Calculated properties

When Al2Au2CuHf2Zn (space group P-4m2, no. 115) is calculated with r²SCAN+SOC, the density of states within about 0.2 eV of the Fermi level is 0.318 states/eV per atom.

When Cs6SSeTe2 (space group P3, no. 143) (at the lattice parameters of Fr6Te2SeS) is calculated with r2SCAN meta-GGA, the lowest optical phonon at the zone centre (negative if imaginary) is 36.86 cm⁻¹.

When orthorhombic osmium diboride (space group Pmmn, no. 59) (at 6 GPa) is calculated with GGA-PBEsol, the calculated band gap is 0.00 eV. Measurements on OsB2 (Pmmn) at ambient pressure find a band gap of 0 eV (a metal, no gap).

When rock-salt RbI (space group Fm-3m) is calculated with r2SCAN meta-GGA (remark: without LO-TO splitting), the highest zone-center phonon is 75 cm⁻¹. When RbI (Fm-3m) is measured, the highest zone-centre phonon is 76 cm⁻¹ (film, far-infrared transmission).

When AgK2LiO4Th (space group Cm, no. 8) is calculated with DFT-LDA (remark: doubtful: it includes the strain energy of another functional's geometry), the formation energy is -2.27 eV per atom.

When AsCaCdH (space group P63mc, no. 186) (uniaxial strain ∥ [11-20]: +0.5%) is calculated with r2SCAN meta-GGA (remark: without LO-TO splitting), the highest zone-center phonon is 1359 cm⁻¹.

We ran rVV10 on InGaSb2Se2 (space group Pm) and found that its highest zone-centre vibration of the computed cell is 228.8 cm⁻¹ and its energy of mixing from InSbSe and GaSbSe in the Pm structure is 7.755 meV/atom.

When SiTa (space group Pnma, no. 62) is calculated with PET-OMAD-S (machine-learned potential) (remark: without LO-TO splitting), the highest zone-center phonon is 432 cm⁻¹.

We ran r²SCANh+SOC on AsSbSr3 (space group Pmmn, no. 59) (at the lattice parameters of Sr3AsBi) and found that its calculated smallest direct gap is 1.594 eV.

When Se6TeZn7 (space group R3m, no. 160) is calculated with r2SCAN meta-GGA, the electron effective mass is 0.12 electron masses.

We ran PET-MAD-S 1.6 (machine-learned potential) on Ga7P2Bi3Sb2 (space group R3m) and found that its elastic constant C44 is 29.13 GPa, its Poisson's ratio (Hill average) is 0.248, its longitudinal speed of sound in a polycrystal is 3.860 km/s, its transverse speed of sound in a polycrystal is 2.234 km/s and its elastic Debye temperature is 244.3 K.

We ran r2SCAN meta-GGA on Cs4Na4PoTe3 (space group I4mm, no. 107) and found that its calculated band gap is 2.40 eV.